| Compound | Symmetry | Case | Theory | Computed smallest direct gap [eV] | lab value |
|---|---|---|---|---|---|
| TiGeSi2O8 | Immm | -0.8% biaxial strain in the (001) plane | DSH | 5.015 | - |
| ordered Mg0.5Zn0.5O | No. 160 | - | M06-HF | 10.97 | Mg0.5Zn0.5O (alloy, P63mc): band gap 4.5 eV (film) |
| AlSiCN | No. 156 | [11-20] axis strained by -2.4%, remaining dimensions unchanged | r2SCAN | 4.826 | - |
| RbKAu2SeS | Amm2 | +1% biaxial strain in the (001) plane | r2SCAN | 2.491 | - |
| K2HfTeO6 | No. 225 | uniaxial strain ε = +2.4% along [001] | B3PW91 | 4.332 | - |
| KNaLiVTe4 | No. 82 | - | HSE06 | 1.254 | - |
| AgPbBr3 | Pm | +1.2% biaxial strain in the (001) plane | sX-LDA | 3.286 | - |
| rhombohedral BiAlO3 | - | - | HSE06 | 4.135 | - |